Task: estimate the GGA-PBEsol result for tetragonal pentavanadium trisilicide.
Answer: elastic stiffness c33 375.1 GPa, elastic stiffness c44 109.7 GPa, Poisson's ratio (Hill) 0.241, longitudinal sound speed in the polycrystalline material 8.291 km s⁻¹, polycrystalline transverse sound velocity 4.843 km s⁻¹ and Θ_D (elastic) 686.0 K
In the lab, it shows a Poisson's ratio of 0.271, a longitudinal speed of sound of 7.82 km/s (by ultrasonic measurement) and a transverse speed of sound of 4.38 km/s (ultrasonic). In the lab, V5Si3 (I4/mcm) shows a Debye temperature of 345 K (film, Bloch-Grüneisen fit with parallel resistor, resistivity fit).

Task: estimate the r²SCAN result for dialuminum trisulfide (I4₁md, tetragonal) (in the Al₂Se₃ lattice).
Answer: elastic stiffness c33 45.88 GPa, elastic stiffness c44 20.13 GPa, Poisson's ratio (Hill) 0.142, longitudinal sound speed in the polycrystalline material 5.242 km s⁻¹, polycrystalline transverse sound velocity 3.386 km s⁻¹ and Θ_D (elastic) 365.3 K

Q: What does GGA-PBEsol give for TlInF₆ (R3̄, rhombohedral) (in the BiInF₆ lattice)?
A: The elastic stiffness c33 is 47.57 GPa, the elastic stiffness c44 is 28.05 GPa, the polycrystalline transverse sound velocity is 1.838 km s⁻¹ and the Θ_D (elastic) is 227.4 K.

Task: estimate the r²SCAN result for Mo₃Pt₂NiSi₃ (P3m1, trigonal).
Answer: elastic stiffness c33 281.7 GPa, elastic stiffness c44 44.58 GPa, Poisson's ratio (Hill) 0.419, longitudinal sound speed in the polycrystalline material 4.967 km s⁻¹, polycrystalline transverse sound velocity 1.857 km s⁻¹ and Θ_D (elastic) 248.0 K

Q: What does r²SCAN give for ordered Ge₀.₂Si₀.₈C (P3m1, trigonal) (in the SnSi₄C₅ lattice)?
A: The elastic stiffness c33 is 446.1 GPa, the elastic stiffness c44 is 152.6 GPa, the Poisson's ratio (Hill) is 0.104, the longitudinal sound speed in the polycrystalline material is 10.57 km s⁻¹, the polycrystalline transverse sound velocity is 7.027 km s⁻¹ and the Θ_D (elastic) is 1016 K.

Task: estimate the GGA-PBEsol result for Na₂LiCoH₆ (P3̄m1, trigonal).
Answer: elastic stiffness c33 70.08 GPa, elastic stiffness c44 7.40 GPa, Poisson's ratio (Hill) 0.198, longitudinal sound speed in the polycrystalline material 4.762 km s⁻¹, polycrystalline transverse sound velocity 2.922 km s⁻¹ and Θ_D (elastic) 441.0 K

Q: What does DFT-LDA give for Rb₄PtAs₂ (R3̄m, rhombohedral)?
A: The elastic stiffness c33 is 42.03 GPa, the elastic stiffness c44 is 6.75 GPa, the Poisson's ratio (Hill) is 0.333, the longitudinal sound speed in the polycrystalline material is 2.699 km s⁻¹, the polycrystalline transverse sound velocity is 1.351 km s⁻¹ and the Θ_D (elastic) is 136.8 K.

Task: estimate the GGA-PBEsol result for Nb3AlN2 (P63/mmc).
Answer: elastic stiffness c33 352.4 GPa, elastic stiffness c44 137.6 GPa, Poisson's ratio (Hill) 0.302, longitudinal sound speed in the polycrystalline material 7.044 km s⁻¹, polycrystalline transverse sound velocity 3.750 km s⁻¹ and Θ_D (elastic) 531.7 K

Q: What does GGA-PBEsol give for ZrHfSi (I4/mmm, tetragonal) (in the ZrTiSi lattice)?
A: The elastic stiffness c33 is 396.4 GPa, the elastic stiffness c44 is 92.45 GPa and the Poisson's ratio (Hill) is 0.306.

Task: estimate the GGA-PBEsol result for PbMg₂Se₂Te (P3m1, trigonal).
Answer: elastic stiffness c33 95.32 GPa, elastic stiffness c44 36.91 GPa, Poisson's ratio (Hill) 0.271, longitudinal sound speed in the polycrystalline material 3.969 km s⁻¹, polycrystalline transverse sound velocity 2.224 km s⁻¹ and Θ_D (elastic) 253.2 K

Q: What does GGA-PBEsol give for Ta₅Mo₃ (P4/mmm, tetragonal) (remark: doubtful: it relaxed to a cell whose proportions differ from the given one's by over 8%)?
A: The elastic stiffness c33 is 363.3 GPa, the elastic stiffness c44 is 43.15 GPa, the frequency of the highest optical mode at Γ in the computed cell is 236.2 cm⁻¹, the Poisson's ratio (Hill) is 0.374, the longitudinal sound speed in the polycrystalline material is 4.625 km s⁻¹ and the polycrystalline transverse sound velocity is 2.071 km s⁻¹.

Q: What does GGA-PBEsol give for NaScAg₂Cl₆ (R3, rhombohedral)?
A: The elastic stiffness c33 is 42.46 GPa, the elastic stiffness c44 is 9.09 GPa, the Poisson's ratio (Hill) is 0.391, the longitudinal sound speed in the polycrystalline material is 3.583 km s⁻¹, the polycrystalline transverse sound velocity is 1.517 km s⁻¹ and the Θ_D (elastic) is 179.2 K.

Task: estimate the HSE result for B₂PN (I4̄2d, tetragonal).
Answer: elastic stiffness c33 493.4 GPa, elastic stiffness c44 274.6 GPa, Poisson's ratio (Hill) 0.137, Vickers hardness H_V from an empirical formula 36.53 GPa, longitudinal sound speed in the polycrystalline material 13.28 km s⁻¹ and polycrystalline transverse sound velocity 8.608 km s⁻¹

Q: What does r²SCAN give for CsRb₃Gd₄O₈ (R3̄m, rhombohedral)?
A: The elastic stiffness c33 is 143.0 GPa, the elastic stiffness c44 is 28.89 GPa, the max. atomic spin moment m_s is 6.928 μB, the Poisson's ratio (Hill) is 0.266, the longitudinal sound speed in the polycrystalline material is 4.683 km s⁻¹ and the polycrystalline transverse sound velocity is 2.643 km s⁻¹.

Q: What does GGA-PBEsol give for Ta₄Ir (I4/m, tetragonal)?
A: The elastic stiffness c33 is 344.7 GPa, the elastic stiffness c44 is 89.56 GPa, the Poisson's ratio (Hill) is 0.337, the longitudinal sound speed in the polycrystalline material is 4.478 km s⁻¹, the polycrystalline transverse sound velocity is 2.221 km s⁻¹ and the Θ_D (elastic) is 289.7 K.

Q: What does GGA-PBEsol give for ordered AlP₀.₂Sb₀.₈ (I4̄, tetragonal) (external pressure of 3 GPa)?
A: The elastic stiffness c33 is 99.91 GPa, the elastic stiffness c44 is 40.93 GPa, the Poisson's ratio (Hill) is 0.310, the longitudinal sound speed in the polycrystalline material is 5.223 km s⁻¹, the polycrystalline transverse sound velocity is 2.742 km s⁻¹ and the Θ_D (elastic) is 308.0 K.